DFT results

[PBE] Cu2NiS3 in P-6m2: D(E) averaged from about 0.4 eV below to about 0.4 eV above EF = 0.627 states/eV per atom, degree of spin polarisation around EF = -9.75 %, largest single-site spin moment (m_max) = 0.242 μ_B
[PBE+D3(BJ)] WPF in P-6m2: ρ_calc = 8.784 g cm⁻³, mean nearest-neighbour distance = 2.412 Å, lattice parameter along the a axis = 2.817 Å, lattice parameter c = 12.86 Å, mean bond length between the F site and its 3 nearest neighbours = 2.300 Å
[r2SCAN] K2PbClF6 in Fm-3m, at a pressure of 1 GPa: mean atomic volume = 20 Å³ per atom
[PBEsol] HfSnS3Se in P3m1: computed Eg = 0.4 eV
[LDA] Pb3HfTi2O9 in Cmmm, at a pressure of 2 GPa: harmonic average of the effective mass of holes over crystal directions = 0.428 m_e
[PBEsol] rutile manganese(II) fluoride in P4_2/mnm, using the FeF2 cell parameters: magnetization M = 0.0 Bohr magnetons per atom
[PBE] zirconium disulfide, nanosheet, +1% uniaxial strain along the shortest lattice vector: elastic strain energy = 0.808 meV per atom, 2D uniaxial stress σ (positive in tension) = 0.702 N/m
[HSE06] ilmenite-type zinc metastannate in R-3, under biaxial strain of +3% in the (0001) plane: computed direct band gap = 2.946 eV; vs observed: unstrained ZnSnO3 (R-3): optical gap 3.7 eV (at an unstated temperature, by optical absorption)
[PBE] InGa5P3As3 in P3m1, at a pressure of 4.5 GPa: (V − V0)/V0 = -5.834 %
[r2SCAN] SnCd3Se2Te2 in C2/m: computed Eg = 0.0 eV
[rVV10] OsIrS4 in P2/m: distance from osmium to the closest atom in its first coordination shell = 2.394 Å, d_max from Os to its first coordination shell = 2.406 Å
[PBE] In2PAs in P-4m2, -1% biaxial strain in the (110) plane (remark: without LO-TO splitting): top zone-centre optical mode = 284 cm-1